DFT results

We ran rVV10 on SnMo$_3$S$_5$Te$_3$ (P3m1) and found that its lowest q = 0 optical phonon frequency ν$_{opt}$ (minus sign if imaginary) is 14.42 cm⁻¹.

When MgBe2SeS2 (Cc) (-2.4% uniaxial strain along [001]) is calculated with r2SCAN+D4, the cell volume per atom is 17.5 Å3/atom.

We ran r²SCAN on TiNiSi$_4$ (R-3m) and found that its lattice parameter a is 3.657 Å, its lattice parameter c is 22.70 Å, its mass density is 4.147 g/cm³ and its avg. NN distance r$_{NN}$ is 2.354 Å.

When LaIrRh (Imma) is calculated with GGA-PBEsol, the cell volume per atom is 18.4 Å3/atom.

Measurements on FeO (Fm-3m) find an ordered moment of 4.03 μB (for Fe, for the composition Fe₀.₉₉O, at 8 K, by neutron diffraction, on a powder). We ran AM05 on FeO (iron(II) oxide) (Cmcm) and found that its average DOS within approximately ±0.4 eV of the Fermi level is 0.735 states/eV per atom and its maximum local spin moment is 3.318 Bohr magnetons.

We ran DD-r2SCANH on Cs$_3$ClBr$_2$ (P-3m1) and found that its calculated lowest direct bandgap is 7.458 eV.

We ran r²SCAN on HfTiZnIn (P4mm) and found that its cell volume per atom is 18.3 Å3/atom.

We ran r²SCAN on Pb$_4$SnS$_3$Se$_2$ (Imm2) ((100) in-plane biaxial strain of -3%) (remark: without LO-TO splitting) and found that its top zone-centre optical mode is 220 cm⁻¹.